Task: estimate the r2SCANh result for ordered Cd0.25Zn1.75Ta2O7 (C2).
Answer: atomic volume 13.1 Å^3/atom

Q: What does r2SCAN+rVV10 give for CuInTe2 (I-42d)?
A: The atomic volume is 29.9 Å^3/atom.
As measured, it has a volume of 29.33 Å³/atom (diffraction).

Q: What does r²SCAN give for Cu2Pd3La3 (Cmcm)?
A: The atomic volume is 22.4 Å^3/atom.

Task: estimate the r2SCAN+U result for Cr8WMo7F48 (R-3).
Answer: atomic volume 12.9 Å^3/atom

Task: estimate the r²SCAN result for Au7Pd (Fm-3m).
Answer: atomic volume 17.2 Å^3/atom

Task: estimate the r²SCAN result for Ba3Bi2RuO9 (P-3c1).
Answer: atomic volume 15.7 Å^3/atom

Q: What does r²SCAN give for CoBi2O6 (P321)?
A: The atomic volume is 12.4 Å^3/atom.

Task: estimate the r²SCAN result for Os2EuP2 (I4/mmm).
Answer: atomic volume 17.7 Å^3/atom

Q: What does r²SCAN give for Ag2Ca (P63/mmc)?
A: The atomic volume is 22.0 Å^3/atom.
In the lab, Ag2Ca (Imma) shows a volume of 23.05 Å³/atom (diffraction).

Q: What does r²SCAN give for Ag2SrSi2 (I4/mmm)?
A: The atomic volume is 20.2 Å^3/atom.
When it is measured, the volume is 20.11 Å³/atom (diffraction).

Q: What does r2SCANh give for Be15CdSe8S8 (Fmm2)?
A: The atomic volume is 16.3 Å^3/atom.

Q: What does r²SCAN give for ZnAg3Mg4 (R-3m)?
A: The atomic volume is 17.9 Å^3/atom.

Q: What does r2SCAN+rVV10 give for Ca2Ga3Si (Pmm2)?
A: The atomic volume is 21.9 Å^3/atom.

Q: What does HSE06+D3 give for aluminium monoselenide (P63/mmc)?
A: The atomic volume is 23.9 Å^3/atom.

Task: estimate the r2SCAN+rVV10 result for PdTlF6 (P-1).
Answer: atomic volume 13.6 Å^3/atom

Q: What does r²SCAN give for TiLuO3Br (C2/m)?
A: The atomic volume is 15.2 Å^3/atom.

Task: estimate the r²SCAN result for LaNiBi2 (P4/nmm).
Answer: atomic volume 26.3 Å^3/atom

Q: What does r2SCAN+rVV10 give for HoTl3Se3 (P21/m)?
A: The atomic volume is 31.0 Å^3/atom.

Q: What does r²SCAN give for TiZr2PbO8 (P2)?
A: The atomic volume is 12.2 Å^3/atom.

Q: What does r²SCAN give for Ga8Cu7LiO16 (P1)?
A: The atomic volume is 11.7 Å^3/atom.

Task: estimate the HSE06+D3 result for TaCsB2O6 (Pmn21).
Answer: atomic volume 14.3 Å^3/atom
Measurements on TaCsB2O6 (Pmn21) find a volume of 14.41 Å³/atom (diffraction).

Task: estimate the r²SCAN result for indium antimonate (P2/c) (without spin polarization).
Answer: atomic volume 12.1 Å^3/atom

Q: What does r²SCAN give for Sn2Te5 (C2/m)?
A: The atomic volume is 36.9 Å^3/atom.

Task: estimate the r2SCAN+rVV10 result for TaCsN2 (I-42d).
Answer: atomic volume 20.9 Å^3/atom